Simulation summary

We ran MACE-MPA-0+D3(BJ) (machine-learned potential) on scandium indium gallium oxide (Sc2InGaO6) (P-6m2) (remark: without LO-TO splitting) and found that its highest-frequency Γ mode without LO–TO splitting is 690 cm-1. When Ni2CuSn (F-43m) (at 4 GPa) is calculated with DFT-PBE, the cell volume per atom is 13.2 A^3/atom. When Ni2CuSn (Fm-3m) at ambient pressure is measured, the volume is 13.05 Å³/atom (diffraction). We ran DFT-PBE on L12 MnZn3 (Pm-3m) (remark: not the ground state) and found that its electronic density of states near the Fermi level (within about 0.2 eV) is 0.584 states/eV per atom, its Fermi velocity averaged over the Fermi surface is 4.879 10⁵ m/s, its spin polarization P close to the Fermi level is -30.04 %, its VRH shear modulus G is 46.76 GPa, its modulus of elasticity (Hill average) is 118.3 GPa and its elastic modulus C11 is 120.0 GPa. When Hf4TiN5 (I4/mmm) (+0.5% biaxial strain in the (001) plane) is calculated with DFT-r2SCAN, the electronic density of states near the Fermi level (within about 0.2 eV) is 0.341 states/eV per atom, the energy difference ΔE with respect to the unstrained lattice is 1.066 meV per atom and the average in-plane normal stress (+ tensile, − compressive) is 3.180 GPa. When TiSi2NbC4 (P3m1) ((0001) biaxial strain, ε = -0.8%) is calculated with DFT-PBE, the electronic density of states near the Fermi level (within about 0.2 eV) is 0.319 states/eV per atom. We ran DFT-PBEsol on indium gallium aluminum selenide (InGaAl2Se6) (Cm) and found that its ρ_calc is 5.022 g/cc, its average nearest-neighbour interatomic distance is 2.447 Å, its a is 16.95 Å, its unit-cell parameter b is 3.838 Å, its lattice parameter c is 7.392 Å and its angle between the a and c axes of the conventional cell is 101.6 degrees. When titanium tantalum carbide (TiTaC2) (Fd-3m) is calculated with DFT-PBEsol, the cell volume per atom is 10.5 A^3/atom. We ran DFT-PBE on Co2RhAl intermetallic (Immm) and found that its calculated band-gap energy is 0.00 eV. When ordered CdSe0.5Te0.5 (R-3m) is calculated with PET-MAD-S 1.6 (machine-learned potential), the cell volume per atom is 25.5 A^3/atom. When tungsten molybdenum silicide (WMo2Si6) (C222) ((010) biaxial strain, ε = -0.75%) is calculated with DFT-PBEsol, the longest W–X distance (X = first-shell neighbor) is 2.670 Å and the lattice strain perpendicular to the (010) planes is 0.383 %. We ran DFT-PBE on Li2TaSbO6 (P4/m) (at 3 GPa) and found that its change in cell volume is -1.911 %. We ran DFT-PBEsol on HfTa3NbC5 (I4mm) and found that its electronic density of states near the Fermi level (within about 0.2 eV) is 0.307 states/eV per atom. When calcium strontium titanium oxide (CaSrTi2O6) (P4mm) is calculated with DFT-r2SCAN, the calculated band-gap energy is 2.41 eV. When ZnSnN2 (P-6m2) is calculated with PBE+D3(BJ), the electronic density of states near the Fermi level (within about 0.2 eV) is 0.203 states/eV per atom. When ordered Ta0.5Nb0.5N (P-6) is calculated with MACE-MPA-0 (machine-learned potential), the VRH shear modulus G is 95.55 GPa, the modulus of elasticity (Hill average) is 263.0 GPa, the elastic modulus C11 is 468.4 GPa, the elastic modulus C12 is 312.6 GPa, the elastic modulus C13 is 263.5 GPa and the elastic modulus C33 is 573.3 GPa. When cubic LaAlO3 (Pm-3m) (shear strain of +2.25% between the [001] and [110] directions) is calculated with PET-MAD-S 1.6 (machine-learned potential), the energy difference ΔE with respect to the unstrained lattice is 2.876 meV per atom and the shear component of the stress tensor is 3.751 GPa. We ran DFT-PBEsol on zinc selenide (ZnSe) (R3m) ((0001) biaxial strain, ε = +1%) and found that its m_e* is 0.09 m_0. Experimentally, unstrained ZnSe (zincblende, F-43m) has an electron mass of 0.14 m_e (300 K). When lutetium aluminum oxide (LuAlO3) (R-3c) is calculated with MACE-MPA-0 (machine-learned potential), the cell volume per atom is 10.0 A^3/atom. We ran DFT-PBEsol on CoPd2Au2Cu intermetallic (Pm) ((001) biaxial strain, ε = +2%) and found that its magnetic moment per atom is 0.38 μ_B/atom. When Hf4InAlC2 (P-6m2) is calculated with DFT-r2SCAN (remark: doubtful: it includes the strain energy of another functional's geometry), the formation energy per atom is -0.84 eV/atom. When B1 LaSb ((001) biaxial strain, ε = +1.5%) is calculated with revPBE+D3(BJ)-ATM (remark: doubtful), the electronic density of states near the Fermi level (within about 0.2 eV) is 0.136 states/eV per atom. When tungsten chromium oxide (WCrO6) (Pm) is calculated with DFT-HSE06, the calculated band-gap energy is 3.16 eV. We ran DFT-PBEsol on tantalum niobium nitride (Ta2NbN3) (P-6) ((0001) biaxial strain, ε = +1%) and found that its lattice strain perpendicular to the (0001) planes is -0.452 %. When an isolated sheet of ordered MoS1.5Se0.5 (+1% in-plane biaxial strain) is calculated with SCAN, the harmonic mean of the directional hole effective masses is 2.404 m_0, the energy difference ΔE with respect to the unstrained lattice is 3.145 meV per atom and the mean normal membrane stress (tension positive) is 1.591 N/m. When Hg2SeTe (Pmmm) is calculated with PET-OMat-S (machine-learned potential), the formation energy per atom is 0.00 eV/atom. We ran PBE+D3(BJ) on Ag5FI4 (I4/mmm) (remark: doubtful: the gap is so narrow that the bands may be crossed or inverted) and found that its calculated minimum direct band gap is 0.874 eV. When TiCoPtAl (Pmmm) is calculated with MACE-MPA-0 (machine-learned potential), the VRH shear modulus G is 62.95 GPa, the modulus of elasticity (Hill average) is 169.7 GPa, the VRH Poisson's ratio is 0.348, the polycrystalline longitudinal sound velocity is 5.234 km/s, the transverse elastic wave velocity in the polycrystal is 2.527 km/s and the elastic-constant Debye temperature T_D is 352.1 K. We ran DFT-PBEsol on tantalum tungsten molybdenum nitride (TaWMoN3) (R3) ((0001) biaxial strain, ε = +4.5%) and found that its calculated band-gap energy is 0.00 eV. We ran DFT-PBEsol on Sr4As2O (I4/mmm) and found that its harmonic mean of the directional hole effective masses is 0.344 m_0. When ReMn3Zn4 intermetallic (P4/mmm) is calculated with MACE-MPA-0 (machine-learned potential), the lowest q = 0 optical phonon frequency ν_opt (minus sign if imaginary) is -72.01 cm-1. We ran Stillinger-Weber (force field) on ordered Cd0.125Zn0.875S (P3m1) (shear strain of +5.4% between the [0001] and [1-100] directions) and found that its energy difference ΔE with respect to the unstrained lattice is 4.680 meV per atom and its shear component of the stress tensor is 1.458 GPa. We ran DFT (LDA) on Ag9InSnBi intermetallic (P3m1) ((0001) biaxial strain, ε = +2%) and found that its electronic density of states near the Fermi level (within about 0.4 eV) is 0.343 states/eV per atom.